When 2H-WSSe (P63mc) is calculated with HSE06@PBE, the computed Eg is 1.23 eV. Measurements on WSSe (P3m1) find an optical gap of 1.84 eV (film, 1 layer, photoluminescence band centre).
When triclinic Sn₂SiGeSe₈ (P1̄) (under 1 GPa) is calculated with DFT (PBEsol), the computed Eg is 0.00 eV.